Calculated properties

## Ca3MgMo4O16 in C2
HSE06 results
calculated band gap: 4.2 eV

## Y$_{2}$TiAu$_{6}$ in P6/mmm
HSE06 results
remark: doubtful
density of states within about 0.2 eV of the Fermi level: 0.546 states/eV per atom

## Ca$_{2}$MnO$_{3}$ in Immm, ε_[010] = +1.2%, uniaxial
OFR2 results
largest spin moment on one atom: 4.423 μB

## Zn$_{2}$CdO$_{3}$ in Cmc2$_{1}$
LDA results
remark: doubtful: it includes the strain energy of another functional's geometry
energy of formation: -1.5 eV per atom

## CaTa$_{7}$O$_{9}$ in P4/mmm
MACE-MPA-0 (machine-learned potential) results
energy of formation: -2.3 eV per atom

## Mn$_{2}$IrZn$_{2}$PtAl$_{2}$ in P$\bar{4}$m2
LDA results
net moment: 0.9 μB per atom

## selenium disulfide in P6$_{3}$/mmc
HSE06+D3(BJ) results
calculated smallest direct gap: 1.135 eV

## Sr2MnWO6 in P21/c, No. 14, +0.8% equibiaxial strain in (100)
HSE06 results
remark: not the ground state
net moment: 0.5 μB per atom

## InAl$_{5}$N$_{6}$ in P3m1
PBEsol results
volume: 11 Å³ per atom

## Cd2Zn4STe2Se3 in Cm, -3% biaxial strain in the (001) plane
vdW-DF2 results
calculated band gap: 0.6 eV

## cesium lead bromide in I4/mcm
r2SCAN results
volume: 41 Å³ per atom
experiment: CsPbBr3 (Pnma): volume 39.66 Å³/atom (293 K, diffraction)

## Ga2TeSe in P3m1, P3m1 order with 33% unlike pairs
MS1 results
mean electron mass: 0.15 electron masses

## Ag$_{2}$GeS$_{2}$Te in Imm2, [001]–[100] shear strain: +1.5%
PBEsol results
energy relative to the unstrained cell: 0.325 meV/atom
shear stress: 0.283 GPa

## Bi$_{6}$S$_{2}$Se$_{2}$Te$_{5}$ in C2/m
TM results
remark: doubtful: it includes the strain energy of another functional's geometry
energy of formation: -0.3 eV per atom

## CuSnSb in F-43m
PBEsol results
bulk modulus: 75 GPa

## rhombohedral Lu$_{6}$MoO$_{12}$ in R$\bar{3}$
r2SCAN results
remark: doubtful
hole mass (harmonic mean over directions): 2.112 m_e